At the PBEsol level, Sn4ZnPr2 (Pnma) shows an energy to lift an f electron into the empty bands, in the Hubbard-I limit of 4.2 eV.
At the r²SCAN level, the (011) surface plane of TaScO4 (P21/c) shows a surface energy of 0.90 J/m².
At the the Boltzmann equation for a metal (r2SCAN, scaled by Ziman's formula, with PBEsol's spin-orbit correction) level, cubic ReO3 (Pm-3m) shows a phonon-limited resistivity at 77 K by Ziman's formula in r2SCAN, with any correction for spin-orbit coupling of 0.37 μΩ cm.
According to r2SCAN+rVV10, SnNa4GeBr2Cl6 (P1) has a net magnetic moment of 0.00 μB per atom.
According to r2SCAN+U, the (10-14) surface of FeCr3O6 (R3) (remark: may be polar) has a surface energy of 1.95 J/m².
At the HSE06 level, MgAl3NOF12 (P1) shows a calculated least direct gap of 4.02 eV.
According to phonons alone in PBEsol, at 300 K, Al3CuNi (Cmcm) has a mean free path of electrons at 300 K of 22.9 nm.
At the r²SCAN level, D03-ordered CoFe3 shows a volume of 11.4 Å³ per atom.
According to evGW0, Ga2MgGeN4 (Pc) has a calculated band gap of 4.03 eV.
At the r²SCAN level, the (101) surface plane of MgCaSi (Pnma) shows a surface energy of 0.91 J/m².
At the r²SCAN level, Mn4CoN5 (I4/m) shows a volume of 8.9 Å³ per atom.
According to r2SCAN+rVV10, CdPb3S4 (Pm-3m) has a formation energy of -0.63 eV per atom.
According to r2SCAN+rVV10, Cd2In6Sn2AsP9 (P2) has a net magnetic moment of 0.00 μB per atom.
At the r2SCAN+rVV10 level, the (10-1) surface plane of (C2H6)(CH4)(HCl)2(PCl2F) (P-1) shows a surface energy of 0.09 J/m².
According to HSE06, GaGeAs (Pmn21) has a calculated least direct gap of 1.14 eV.
According to r²SCAN, PbHf2C (R-3m) has a shear modulus of 58 GPa and a Young's modulus of 151 GPa.
At the r2SCAN with the coupling to phonons level, Ti2Ge (I4/mmm) shows a Sommerfeld coefficient γ in r2SCAN of 14.84 mJ/(mol K²).
Experimentally, V2Ba3O8 (R-3m) has a volume of 15.79 Å³/atom (diffraction). According to r2SCAN+U, V2Ba3O8 (R-3m) has a volume of 15.9 Å³ per atom.
Experiment gives Nb3B2 (P4/mbm) a resistivity of 45 μΩ cm (300 K). At the phonons alone in r2SCAN, at 300 K level, Nb3B2 (P4/mbm) shows a mean free path of electrons at 300 K in r2SCAN, with any correction for spin-orbit coupling of 17.5 nm and a phonon-limited resistivity at 300 K of 8.96 μΩ cm.
According to r2SCAN+rVV10, Zr2RhMnTe2 (P-4m2) has a density of 8.36 g/cm³, an energy above competing phases of 209 meV/atom and a cohesive energy of 5.06 eV/atom.
According to r²SCAN, Al2Mo2GeSi (P4mm) has a bulk modulus of 173 GPa.
According to HSE06, Ba2Ca2Zn3As3F5 (P4/nmm) has a calculated least direct gap of 1.38 eV.
According to r2SCAN+rVV10, the (01-13) surface plane of Cd3Te2S (P3m1) has a surface energy of 0.42 J/m².
At the r²SCAN level, Sc2Ca3Ge3O12 garnet shows a net magnetic moment of 0.00 μB per atom.
At the r2SCAN+rVV10 level, TlBF4 (Pnma) shows a formation energy of -2.84 eV per atom.
According to r2SCAN+U, Mn2LaKO6 (Fm-3m) has a shear modulus of 127 GPa and a Young's modulus of 313 GPa.
At the HSE06 with independent particles level, TaMn3O8 (P1) (wavelength: 193) shows an absorption coefficient at 193 nm on HSE06's bands of 99.63 per μm and an electronic permittivity by independent particles on HSE06's bands of 5.92.
At the r2SCAN+rVV10 level, Pb3SbTe2 (Immm) shows a net magnetic moment of 0.00 μB per atom.
According to r2SCAN+U, CuVO2 (C2/m) has a shear modulus of 48 GPa and a Young's modulus of 131 GPa.
According to HSE06, LuNaF4 (P3) (temperature: 300) has a lattice thermal conductivity along c at 300 K by the Boltzmann equation in HSE06 of 2.15 W/(m K).
At the r²SCAN level, Sn2Au2LiNa2 (P-4m2) shows a contrast of the reflectance between polarisations at 633 nm of 1 points.
At the r²SCAN level, Mg3Al2Si6O18 (Cccm) shows a static dielectric constant of 4.7.